Simulation summary

At the HSE12s+SOC level, SrCd4Ge3 (P4/mmm) shows a volume of 23.9 Å³ per atom.

At the DFT-PBEsol level, Pb$_{2}$Sn$_{2}$CdS$_{5}$ (R3m, no. 160) shows a volume of 23.7 Å³ per atom.

According to rev-vdW-DF2, 2H-MoSSe has a volume of 19.1 Å³ per atom.

According to DFT-PBEsol, Ca2SnPbAsP (P4mm) (+3% biaxial strain in the (001) plane) has a volume of 27.8 Å³ per atom.

At the DFT-r2SCAN level, rhombohedral BeHgZn₂S₄ (No. 160) shows a volume of 19.7 Å³ per atom.

At the PET-OMat-S (machine-learned potential) level, MgCd$_{2}$Hg$_{2}$Te$_{5}$ (Imm2, no. 44) (+3% isotropic strain within the (001) plane) shows a volume of 36.8 Å³ per atom.

At the DFT-HSE06 level, ZnSnCl$_{6}$ (R$\bar{3}$, no. 148) (-1.5% isotropic strain within the (0001) plane) shows a volume of 23.1 Å³ per atom.

At the DFT-PBEsol level, Co5CuTi6 (Cmmm) (-2% biaxial strain in the (100) plane) shows a volume of 12.7 Å³ per atom.

According to DFT-r2SCAN, BiAlCl$_{6}$ (R$\bar{3}$, no. 148) has a volume of 24.5 Å³ per atom. Experimentally, BiAlCl6 (P21/c) has a volume of 29.79 Å³/atom (diffraction).

According to HSEsol, AlGaO3 (R3c) has a volume of 8.9 Å³ per atom.

According to DFT-HSE06, Ti$_{2}$WB$_{2}$ (P4/mbm, no. 127) has a volume of 11.4 Å³ per atom.

At the r2SCAN+D3(BJ) level, LiCuCl$_{3}$ (Cmc2$_{1}$, no. 36) shows a volume of 19.7 Å³ per atom.

At the rSCAN level, CuInSTe (R3m, no. 160) shows a volume of 25.9 Å³ per atom.

According to DFT-PBEsol, HgCd$_{6}$Se$_{5}$Te$_{2}$ (R3m, no. 160) has a volume of 30.0 Å³ per atom.

According to DFT-PBEsol, Ba2Ag4Sn3Bi (P-4m2) has a volume of 26.5 Å³ per atom.

At the DFT-r2SCAN level, Hf$_{3}$Ni$_{4}$Si$_{4}$ (Immm, no. 71) shows a volume of 13.8 Å³ per atom.

At the DFT-HSE06 level, Mo$_{4}$IrRhCu$_{2}$ (P4/mmm, no. 123) (-3% isotropic strain within the (001) plane) shows a volume of 13.5 Å³ per atom.

According to r2SCAN+D3(BJ)-ATM, C$_{12}$H$_{4}$F$_{4}$Cl$_{2}$Se$_{2}$ (P$\bar{1}$, no. 2) has a volume of 13.4 Å³ per atom.

According to DFT-PBEsol, In5Al3P4Sb4 (R3m) (-0.8% biaxial strain in the (0001) plane) has a volume of 27.5 Å³ per atom.

At the r2SCAN+D3(BJ) level, SbSeI (Pnma, no. 62) shows a volume of 32.1 Å³ per atom. Experiment gives it a volume of 31.15 Å³/atom (diffraction).

At the vdW-DF-cx level, trigonal BaWPO₆ (No. 149) shows a volume of 13.9 Å³ per atom.

At the rev-vdW-DF2 level, Cr2S3Se (P3m1) (-0.5% biaxial strain in the (0001) plane) shows a volume of 16.7 Å³ per atom.

At the DFT-r2SCAN level, Cd$_{4}$Zn$_{2}$S$_{3}$Se$_{3}$ (C2/m, no. 12) shows a volume of 20.5 Å³ per atom.

According to DFT-HSE06, Ag$_{3}$SO$_{4}$F (P$\bar{4}$3m, no. 215) (-2.4% isotropic strain within the (001) plane) has a volume of 14.1 Å³ per atom.

According to DFT-PBEsol, In4NPSb2 (R3m) has a volume of 27.0 Å³ per atom.

At the DFT-r2SCAN level, Rb$_{3}$NaAu$_{2}$P$_{2}$ (Pm, no. 6) shows a volume of 29.6 Å³ per atom.

At the PBEsol+D3 level, MgCd2HgS4 (P3m1) shows a volume of 24.0 Å³ per atom.

According to PET-OMAD-S+D3(BJ) (machine-learned potential), tetragonal BiOBr (P4/nmm, no. 129) (-4.5% isotropic strain within the (001) plane) (remark: doubtful: it relaxed to a cell whose proportions differ from the given one's by over 8%) has a volume of 19.2 Å³ per atom. In the lab, unstrained BiOBr (P4/nmm) shows a volume of 20.64 Å³/atom (diffraction).

According to DFT-PBEsol, AgCu$_{2}$In$_{5}$ (Cm, no. 8) (-0.8% isotropic strain within the (001) plane) has a volume of 19.8 Å³ per atom.

At the mBEEF level, La$_{2}$Co$_{4}$GeSb$_{3}$ (P$\bar{4}$m2, no. 115) shows a volume of 18.7 Å³ per atom.

According to DFT-r2SCAN, W2RuCo (P4/mmm) has a volume of 13.9 Å³ per atom.

At the DFT (LDA) level, TaWN$_{2}$ (P$\bar{6}$m2, no. 187) shows a volume of 10.2 Å³ per atom.